Calculated properties

VFe (Pm-3m) / PBE / cell volume per atom: 12.0 Å3/atom; vs expt.: volume 12.32 Å³/atom (diffraction)
MgCoO2 (Pmmm), +2% biaxial strain in the (100) plane / LDA / cell volume per atom: 9.0 Å3/atom
HgV<sub>2</sub>P<sub>4</sub>O<sub>14</sub> (P-1), -3% (010) biaxial strain / SevenNet-l3i5 (machine-learned potential) / cell volume per atom: 12.6 Å3/atom; vs expt.: unstrained HgV2P4O14 (P-1): volume 12.29 Å³/atom (diffraction)
GeSi3 (Cm), -0.75% uniaxial strain along [100] / GFN1-xTB (tight binding) / cell volume per atom: 22.4 Å3/atom
Ge<sub>3</sub>S<sub>2</sub>Se (P-3m1) / PET-MAD-S 1.6 (machine-learned potential) / cell volume per atom: 20.7 Å3/atom
K2PdC2 (P-3m1), -0.75% biaxial strain in the (10-10) plane / PBEsol / cell volume per atom: 23.3 Å3/atom
cubic lithium bismuthide, +1.2% (001) biaxial strain / CHGNet 0.3.0 (machine-learned potential) / cell volume per atom: 19.6 Å3/atom
Ti<sub>3</sub>SeS<sub>2</sub> (P-6m2) / PET-OMat-S (machine-learned potential) / cell volume per atom: 15.7 Å3/atom
TaWMo<sub>2</sub>Se<sub>8</sub> (Cm), uniaxial strain ε = +2.25% along [001] / PBE+D3(BJ) / cell volume per atom: 20.4 Å3/atom
Hf<sub>3</sub>Ti<sub>3</sub>N<sub>4</sub> (R32), at a pressure of 16 GPa / r²SCAN / cell volume per atom: 11.8 Å3/atom
Ba<sub>2</sub>YCu<sub>3</sub>O<sub>8</sub> (P4/mmm), -2% (001) biaxial strain / PBE / cell volume per atom: 12.4 Å3/atom
AuBiAsCl (R3m) / PBE / cell volume per atom: 27.9 Å3/atom
silica (P1), -3.6% (001) biaxial strain / PET-MAD-S 1.6 (machine-learned potential) / cell volume per atom: 16.1 Å3/atom; vs expt.: unstrained SiO2 (P1): volume 14.74 Å³/atom (diffraction)
B20 NiSi (P213), -1% uniaxial strain along [001] / PET-OMat-S (machine-learned potential) / cell volume per atom: 11.4 Å3/atom; vs expt.: unstrained NiSi (Pnma): volume 12.09 Å³/atom (diffraction)
KBa3Cr8As8 (P-1) / PBE / cell volume per atom: 21.4 Å3/atom
Si<sub>2</sub>CSn (Pmm2), at a pressure of 2.5 GPa / PBE / cell volume per atom: 17.4 Å3/atom